We ran vdW-DF-cx on PtZrHfSe6 (space group P3m1, trigonal) ([11-20]–[1-100] shear strain: +2.25%) (remark: doubtful: the gap is so narrow that the bands may be crossed or inverted) and found that its calculated smallest direct gap is 0.763 eV.
When Cd4SSeTe2 (space group R3m) (+1% biaxial strain in the (0001) plane) is calculated with HSE06, the calculated smallest direct gap is 0.955 eV, the energy relative to the unstrained cell is 1.525 meV/atom and the mean in-plane stress, positive in tension is 0.779 GPa.
We ran HSE06 on Zn6CdS7 (space group R3m, rhombohedral) ([11-20]–[0001] shear strain: +3.6%) and found that its calculated smallest direct gap is 2.740 eV, its energy relative to the unstrained cell is 2.235 meV/atom and its shear stress is 0.959 GPa.
We ran HISS+SOC on Sn3GeO8 (space group P-4m2, tetragonal) and found that its calculated smallest direct gap is 4.587 eV.
We ran B3PW91 on Li2Rb3I5 (space group Immm, orthorhombic) and found that its calculated smallest direct gap is 4.896 eV.
In experiments on unstrained GaSe (R3m), the band gap is 2.1 eV (Photoluminescence). When gamma-gallium selenide (space group R3m, rhombohedral) (+1% [1-100] uniaxial strain) is calculated with DD-r2SCANH, the calculated smallest direct gap is 2.120 eV.
We ran GW (G0W0 from HSE06) on Al5P2AsSb2 (space group R3m, rhombohedral) and found that its calculated smallest direct gap is 1.433 eV.
We ran r2SCAN+rVV10 on Al2Ga3InSb6 (space group C222, orthorhombic) and found that its calculated smallest direct gap is 0.787 eV.
When YScGaN3 (space group P3m1) (+1.5% uniaxial strain along [1-100]) is calculated with HSE06, the calculated smallest direct gap is 2.876 eV.
We ran DD-RSH-CAM on SnSiO4 (space group I-4, tetragonal) (7.5 GPa) and found that its calculated smallest direct gap is 7.035 eV.
We ran MN15-L on GaBP2 (space group P3m1, trigonal) (under biaxial strain of +3% in the (0001) plane, other dimensions fixed) and found that its calculated smallest direct gap is 0.907 eV.
We ran DD-RSH-CAM on Cu2ZnSnS4 (CZTS) (space group P-42c, tetragonal) and found that its calculated smallest direct gap is 1.678 eV.
We ran WC on Mg2NaRbAs2 (space group P4mm, tetragonal) (using the KNaMg2As2 cell parameters) and found that its calculated smallest direct gap is 0.991 eV.
We ran HSE06 on KLiTl2O2 (space group Cm) and found that its calculated smallest direct gap is 2.614 eV, its hole mass (harmonic mean over directions) is 1.377 m_e, its shear modulus (Hill average) is 11.46 GPa, its Young's modulus (Hill average) is 29.10 GPa, its Poisson's ratio (Hill average) is 0.270 and its longitudinal speed of sound in a polycrystal is 2.433 km/s.
Experimentally, unstrained InPS4 (I-4) has a band gap of 3.44 eV. We ran HSE06 on InPS4 (space group I-4) (+1.5% uniaxial strain along [001]) and found that its calculated smallest direct gap is 3.651 eV.
In experiments on unstrained HfO2 (monoclinic, P21/c), the smallest direct gap is 5.61 eV (powder, 300 K, diffuse reflectance). We ran HSE06 on orthorhombic-II hafnia (-3% [010] uniaxial strain) and found that its calculated smallest direct gap is 4.598 eV.
We ran GW (G0W0 from r2SCAN) on Mg2GeSiN4 (space group I-4, tetragonal) and found that its calculated smallest direct gap is 5.181 eV.
When SnBe2SiAs4 (space group I-4, tetragonal) (+0.8% equibiaxial strain in (110)) is calculated with HISS, the calculated smallest direct gap is 1.900 eV, the energy relative to the unstrained cell is 1.507 meV/atom and the mean in-plane stress, positive in tension is 1.474 GPa.
We ran r2SCAN on Mn2La2O3Te2 (space group I4/mmm, tetragonal) (under biaxial strain of -2.4% in the (100) plane, other dimensions fixed) and found that its calculated smallest direct gap is 1.177 eV.
When AgYSe2 (space group P212121, orthorhombic) is calculated with DD-r2SCANH, the calculated smallest direct gap is 2.333 eV.
Experiment gives ZnMgO2 (alloy, P63mc) a band gap of 4.5 eV (film). When ZnMgO2 (space group I41/amd, tetragonal) (-1.6% [001] uniaxial strain) is calculated with WC, the calculated smallest direct gap is 3.201 eV.
We ran HSE06 on Hf2Ba3O7 (space group I4/mmm, tetragonal) (-0.75% equibiaxial strain in (100)) and found that its calculated smallest direct gap is 5.260 eV.
When Ga5ScN6 (space group P-4m2, tetragonal) is calculated with SCAN, the calculated smallest direct gap is 2.232 eV.
We ran HSEsol on Ga2Ru (space group Fddd, orthorhombic) (3 GPa) and found that its calculated smallest direct gap is 1.609 eV.
In the lab, unstrained Al2O3 (α, R-3c) shows a band gap of 8.7 eV (single crystal). We ran CAM-B3LYP on theta-aluminum oxide (-2% equibiaxial strain in (001)) and found that its calculated smallest direct gap is 10.63 eV.
When SnHfSSe3 (space group P3m1, trigonal) (4 GPa) is calculated with HSE06+D3, the calculated smallest direct gap is 1.956 eV.
We ran PBE0+SOC on ThCa2S4 (space group Cmmm, orthorhombic) (-4.5% strain along the [001] axis, no transverse cell relaxation) and found that its calculated smallest direct gap is 4.043 eV.
We ran r2SCAN+rVV10 on Zn3MgSi4As8 (space group P1, triclinic) and found that its calculated smallest direct gap is 1.463 eV.
In the lab, ZnTe (P63mc) shows a band gap of 2.3 eV (nanostructure, micro-photoluminescence of single nanowires at room temperature). When wurtzite ZnTe (space group P63mc) (-1.2% biaxial strain in the (10-10) plane) is calculated with HSE06, the calculated smallest direct gap is 2.340 eV.
When AlScN2 (space group Pmc21, orthorhombic) is calculated with HSE06, the calculated smallest direct gap is 3.380 eV.
Measurements on BaTiO3 (tetragonal, P4mm) at ambient pressure find a smallest direct gap of 3.13 eV (single crystal, 298 K, from k^2 extrapolation, optical absorption edge). We ran SCAN on rhombohedral BTO (10 GPa) and found that its calculated smallest direct gap is 2.395 eV.
When MgGeP2O8 (space group C2/m, monoclinic) (+2% [001] uniaxial strain) is calculated with LDA, the calculated smallest direct gap is 3.648 eV.